First-principles data

| formula | space group | lab value | theory | average volume per atom [Å³/atom] |
|---|---|---|---|---|
| CoRuSb3As | C2/m, No. 12 | - | r2SCAN | 19.6 |
| BiB5O9 | P1, No. 1 | - | r2SCAN | 14.4 |
| CuCl2 (copper dichloride) | Pnnm, No. 58 | CuCl2 (C2/m): volume 21.92 Å³/atom (diffraction) | r2SCAN+rVV10 | 21.0 |
| Ba2Pt4Si | R3m, No. 160 | - | r2SCAN | 23.9 |
| CdB6O10 | C2, No. 5 | - | HSE06 | 10.7 |
| pyrochlore Y2Ti2O7 | Fd-3m | volume 11.70 Å³/atom (293 K, diffraction) | r2SCAN | 11.7 |
| HfMoI7 | C2/m, No. 12 | - | r2SCAN+rVV10 | 38.1 |
| MnSbO4 | I41md | - | LDA | 10.3 |
| Cs3RhO3 | P-1, No. 2 | - | r2SCAN | 23.8 |
| Hg2OCl | C2/c, No. 15 | volume 20.19 Å³/atom (diffraction) | PBE | 21.9 |
| Cs2TlVF6 | Fm-3m, No. 225 | volume 19.68 Å³/atom (diffraction) | r2SCAN | 19.6 |
| MnSe2O5 | C2/c, No. 15 | MnSe2O5 (Pbcn): volume 14.21 Å³/atom (diffraction) | r2SCAN+U | 14.2 |
| Li2EuNbO2N2 | Fmm2, No. 42 | - | r2SCAN | 12.0 |
| LuAu | Pnma | LuAu (Pm-3m): volume 21.35 Å³/atom (diffraction) | r2SCAN | 22.3 |
| MgMn3CrO8 | Cm, No. 8 | - | r2SCAN+U | 10.9 |
| LaIrC | P213, No. 198 | - | PBE | 17.0 |
| U3Ni2P2 | C2/m, No. 12 | - | r2SCAN | 20.6 |
| MgP4 (magnesium tetraphosphide) | C2/c, No. 15 | MgP4 (P21/c): volume 19.46 Å³/atom (diffraction) | r2SCAN | 19.7 |
| NH4Br2 | I4mm, No. 107 | - | r2SCAN+rVV10 | 16.5 |
| GdO(OH) | Pnma | - | r2SCAN | 10.2 |
| BiCu2BS4 | Ama2, No. 40 | - | PBE | 18.0 |
| KTa(AsO4)2 | R-3, No. 148 | - | r2SCAN | 16.0 |
| ZnC2O4 (zinc(II) oxalate) | C2/m, No. 12 | - | r2SCAN | 10.4 |
| Mg7Pd | Im-3m, No. 229 | - | r2SCAN | 20.0 |